vdW-DF-C09 gives Co$_{6}$AgNi in P$\bar{6}$m2 a magnetic moment per atom of 1.33 μ_B/atom.
WC gives MnCoPt$_{3}$Pd$_{3}$ in P$\bar{4}$m2 (same cell size and shape as MnCoPt$_{3}$Ni$_{3}$) a magnetic moment per atom of 0.88 μ_B/atom.
DFT (r2SCAN) gives Ba$_{2}$GaFeO$_{4}$F$_{2}$ in I4/mmm a magnetic moment per atom of 0.50 μ_B/atom.
DFT (PBEsol) predicts that RbVO$_{2}$ in P4/mmm has a magnetic moment per atom of 0.50 μ_B/atom.
DFT-LDA gives Ba$_{2}$CuSe$_{3}$ in P$\bar{6}$ a magnetic moment per atom of 0.00 μ_B/atom.
WC gives L11 NiCu a magnetic moment per atom of 0.10 μ_B/atom.
DFT (PBE) gives half-Heusler CePdBi a magnetic moment per atom of 0.33 μ_B/atom.
DFT (PBE) gives PbCaFeNbO$_{6}$ in F$\bar{4}$3m (remark: not the ground state; doubtful) a magnetic moment per atom of 0.49 μ_B/atom.
DFT (r2SCAN) gives Na$_{2}$CrI$_{6}$O$_{18}$ in P$\bar{1}$ a magnetic moment per atom of 0.07 μ_B/atom.
DFT-LDA gives cubic CaRuO$_{3}$ (remark: doubtful) a magnetic moment per atom of 0.23 μ_B/atom.
DFT (r2SCAN) gives Mn$_{3}$TeO$_{6}$ in R$\bar{3}$ (-2.25% (11$\bar{2}$0) biaxial strain, out-of-plane dimension fixed) (remark: not the ground state) a magnetic moment per atom of 1.50 μ_B/atom.
r²SCAN+rVV10 gives α-MnS in Fm$\bar{3}$m (remark: not the ground state) a magnetic moment per atom of 2.49 μ_B/atom.
DFT (PBEsol) gives W$_{4}$CoNi in R$\bar{3}$m a magnetic moment per atom of 0.16 μ_B/atom.
DFT (PBEsol) gives MnO in R$\bar{3}$m (+1% uniaxial strain parallel to [11$\bar{2}$0]) a magnetic moment per atom of 0.00 μ_B/atom.
As measured, unstrained Fe0.3333Co0.3333Ni0.3333 (alloy, Fm-3m) has a saturation moment per atom of 1.7 μB (5 K, SQUID magnetometry). DFT-LDA gives FeCoNi in Imm2 (+3% (001) biaxial strain, out-of-plane dimension fixed) a magnetic moment per atom of 1.64 μ_B/atom.
In experiments on Mn3Ga (P63/mmc), the saturation moment per atom is 0.015 μB (Ni3Sn type (D0_19), 0 K, from saturation magnetization). DFT (PBE) predicts that hexagonal Mn$_{3}$Ga in P6$_{3}$/mmc (remark: not the ground state) has a magnetic moment per atom of 0.99 μ_B/atom.
revPBE predicts that SrZrFe$_{4}$ in F$\bar{4}$3m (under 4 GPa) has a magnetic moment per atom of 1.11 μ_B/atom.
PBE+U gives RbFe$_{2}$F$_{7}$ in Cmmm a magnetic moment per atom of 0.00 μ_B/atom.
SCAN gives MnFeNi2 in Pmm2 (-1.2% uniaxial strain along [100]) (remark: doubtful: the result may owe much to the strain of another method's geometry) a magnetic moment per atom of 1.86 μ_B/atom.
DFT (PBEsol) gives MnCoS in P4/nmm a magnetic moment per atom of 1.31 μ_B/atom.
rev-vdW-DF2 gives WMoBi$_{2}$Br$_{2}$ in P$\bar{6}$m2 a magnetic moment per atom of 0.09 μ_B/atom.
DFT (PBEsol) predicts that Co$_{3}$Au$_{3}$Sn$_{2}$ in Amm2 (-3% axial strain along [100] at fixed cross-section) has a magnetic moment per atom of 0.49 μ_B/atom.
Experimentally, MnPtSn (F-43m) at ambient pressure has a saturation moment per atom of 1.17 μB (ground state). DFT (r2SCAN) predicts that half-Heusler MnPtSn (under 12 GPa) has a magnetic moment per atom of 1.25 μ_B/atom.
DFT (PBE) predicts that Sr$_{2}$ZrRuO$_{6}$ in I4/m (+1.5% uniaxial strain parallel to [100]) has a magnetic moment per atom of 0.20 μ_B/atom.
DFT (PBE) predicts that Cr2SiO4 in Fddd (+3% uniaxial strain along [001], other dimensions held) has a magnetic moment per atom of 0.00 μ_B/atom.
DFT (r2SCAN) predicts that FePtNi$_{6}$ in P4/mmm (+2.25% shear, axes [100] and [001]) has a magnetic moment per atom of 0.97 μ_B/atom.
PBE+U gives Ba$_{3}$InFeO$_{6}$ in R$\bar{3}$c a magnetic moment per atom of 0.00 μ_B/atom.
DFT (PBE) gives Ba$_{2}$AsVO$_{6}$ in Pm (same cell size and shape as Ba$_{2}$SbVO$_{6}$) (remark: doubtful: the k-mesh, or the interpolation on it, may be too coarse) a magnetic moment per atom of 0.07 μ_B/atom.
DFT (PBE) predicts that ZrFeP in P-62m has a magnetic moment per atom of 0.39 μ_B/atom.
PBE+U predicts that Cr$_{7}$CdO$_{12}$ in Im$\bar{3}$ has a magnetic moment per atom of 1.00 μ_B/atom.
In experiments on CoFe (CuZn type, Pm-3m), the saturation moment per atom is 2.35 μB (0 K, ordered state). DFT-LDA gives CoFe in R$\bar{3}$m a magnetic moment per atom of 1.56 μ_B/atom.
AM05 gives WCrCN in I$\bar{4}$m2 a magnetic moment per atom of 0.45 μ_B/atom.